Computed values

PET-OMat-S (machine-learned potential) gives rhombohedral HfZrCN (R3m, rhombohedral) an average volume per atom of 12.4 A^3/atom.

GGA-PBE predicts that monoclinic SnSi7C8 (Cm, monoclinic) has a lattice constant a of 21.39 angstrom, a unit-cell parameter b of 3.153 angstrom, a c lattice constant of 5.471 angstrom, a density ρ of 3.829 g/cm³, an average distance from each atom to its closest neighbor of 1.903 angstrom and a β (conventional cell) of 104.8 deg.

RPBE predicts that In2Ga2N3As (Pm) (-0.75% uniaxial strain along [100]) has a calculated E_gap of 0.00 eV.

GGA-PBEsol gives orthorhombic SiO2 (Ima2, orthorhombic) an average volume per atom of 18.2 A^3/atom. As measured, SiO2 (P3221) has a volume of 12.56 Å³/atom (diffraction).

optB88-vdW gives InP a calculated direct gap Eg,dir of 0.262 eV. In the lab, it shows a band gap of 1.34 eV (298 K).

GGA-PBEsol gives monoclinic Ag3Pd3Sn2 (Pm, monoclinic) a density ρ of 10.89 g/cm³, an average distance from each atom to its closest neighbor of 2.783 angstrom, a lattice constant a of 5.012 angstrom, a unit-cell parameter b of 4.661 angstrom, a c lattice constant of 5.746 angstrom and a β (conventional cell) of 91.11 deg.

SCAN gives monoclinic Au2PbS3 (Cc, monoclinic) (at the lattice parameters of Au2SnS3) a calculated direct gap Eg,dir of 0.465 eV.

r2SCAN meta-GGA gives tetragonal Fe2Co5 (I4/mmm, tetragonal) (biaxially strained by -1% in the (001) plane) (remark: doubtful) an average volume per atom of 11.0 A^3/atom.

SCAN predicts that monoclinic Zr2TiPdSi4 (Pm, monoclinic) (+3% strain applied along the [001] axis) has a calculated E_gap of 0.00 eV.

MACE-MPA-0 (machine-learned potential) gives cubic SiSn (Fm-3m, cubic) (biaxially strained by -1.5% in the (001) plane) an average volume per atom of 21.7 A^3/atom.

PET-OMat-S (machine-learned potential) gives La2FeAlO6 (R-3) (+1.2% uniaxial strain along [1-100]) an average volume per atom of 11.8 A^3/atom.

SevenNet-0 (machine-learned potential) gives hexagonal CaPd5 (P6/mmm, hexagonal) (biaxially strained by +1.6% in the (0001) plane) a ΔE vs. the undeformed cell of 4.477 meV atom⁻¹ and a ⟨σ∥⟩ (tension positive) of 2.349 GPa.

GGA-PBE predicts that rhombohedral Mg2GeZnO4 (R3m, rhombohedral) has a density ρ of 4.852 g/cm³, an average distance from each atom to its closest neighbor of 2.172 angstrom, a lattice constant a of 3.092 angstrom, a c lattice constant of 31.07 angstrom and a mean bond length between the Ge site and its 6 nearest neighbours of 2.366 angstrom.

GFN1-xTB (tight binding) predicts that rhombohedral TaTi4C5 (R-3m, rhombohedral) has an average volume per atom of 9.4 A^3/atom.

GGA-PBEsol predicts that hexagonal LaNi4Cu (P-6m2, hexagonal) (+1.5% strain applied along the [0001] axis) has an average volume per atom of 14.0 A^3/atom.

B3LYP predicts that β-Mg3As2 (P-3m1) has a calculated direct gap Eg,dir of 2.235 eV. When Mg3As2 (cubic, Ia-3) is measured, the band gap is 2.6 eV.

MACE-MPA-0 (machine-learned potential) predicts that Nb3CrN4 (C2/m) (remark: not the ground state) has an average volume per atom of 10.5 A^3/atom.

PBE+D3(BJ) gives trigonal SnReS2Se2 (P3m1, trigonal) a lattice constant a of 3.490 angstrom, a c lattice constant of 11.90 angstrom, a density ρ of 6.974 g/cm³, an average distance from each atom to its closest neighbor of 2.545 angstrom, a shortest Se–neighbor distance in the first coordination shell of 2.549 angstrom and a longest Se bond length in the first coordination shell of 2.703 angstrom.

optB88-vdW predicts that monoclinic W2Se3S (Cm, monoclinic) has an average volume per atom of 20.7 A^3/atom.

DFT-LDA predicts that Ba6PtSnO2 (P4/mmm) has a density ρ of 6.573 g/cm³, an average distance from each atom to its closest neighbor of 2.850 angstrom, a lattice constant a of 5.292 angstrom, a c lattice constant of 10.55 angstrom and a mean bond length between the Pt site and its 12 nearest neighbours of 3.683 angstrom.

PET-MAD-S 1.6 (machine-learned potential) predicts that monoclinic In3Ga2AlSb6 (Cm, monoclinic) (remark: without LO-TO splitting) has a top zone-centre optical mode of 305 1/cm.

PBE+D3(BJ) predicts that tetragonal Al2AsN (P4/mmm, tetragonal) (-4.5% strain applied along the [100] axis) (remark: without LO-TO splitting) has a top zone-centre optical mode of 471 1/cm.

GGA-PBE predicts that ScCuOSe (Pmm2) (on the lattice of ScCuOTe) has an average distance from each atom to its closest neighbor of 2.203 angstrom and a mean bond length between the Se site and its 2 nearest neighbours of 2.456 angstrom.

GGA-PBEsol gives cubic perovskite KNbO3 ((001)-plane biaxial strain: +3%, cell clamped out of plane) a ΔE vs. the undeformed cell of 30.86 meV atom⁻¹ and a ⟨σ∥⟩ (tension positive) of 12.32 GPa.